First-principles data

Calculations on a neutral selenium vacancy (V_Se) in Bi4GeSe7 [P-3m1, #164] with r2SCAN+D4 yield a vacancy-induced change in total magnetic moment of 0.00 Bohr magnetons.

With r²SCAN, we obtain for Rh5CdGa4 [P4/mmm, #123] a formation energy of -0.66 eV/atom.

With band alignment in G0W0 (on r2SCAN's bands), we obtain for the (001) surface of Li2HgSiO4 [I-42m] an E_vac − E_VBM (G0W0, lowest-energy surface) of 5.83 eV and an electron affinity χ of the lowest-energy surface from G_0W_0 of 2.34 eV.

Calculations on Co4AlSi3 [R3, #146] with r²SCAN yield a formation energy of -0.48 eV/atom.

With r2SCAN+rVV10, we obtain for the (111) facet of TiRhCu2 [I4/mmm, #139] a surface energy of 2.43 J m⁻².

Calculations on zircon-type YCrO4 with HSE06 yield a theoretical Eg of 2.00 eV.

With r²SCAN, we obtain for the (100) facet of α-La2S3 an ionization energy of 6.12 eV.

With r²SCAN, we obtain for Ca7ZnSc16Se32 [C2/m, #12] a formation energy of -1.99 eV/atom.

With HSE06, we obtain for Ba2Ag2Te3 [C2/m, #12] a theoretical Eg of 1.97 eV.

With the study of doping limits (r2SCAN, against HSE06's band edges), we obtain for NaGeSbO5 [C2/c, #15] an EC − EF at the n-type doping limit of -0.30 eV and a p-type doping limit above the VBM of 1.28 eV.

Calculations on Na2ZnO2 [P2_1/c, #14] with HSE06 yield a theoretical minimum direct energy gap of 3.12 eV.

With HSE06, we obtain for ullmannite-type IrSbS a cell volume per atom of 18.3 Å3/atom. Experimentally, IrSbS (Pca21) has a volume of 18.23 Å³/atom (diffraction).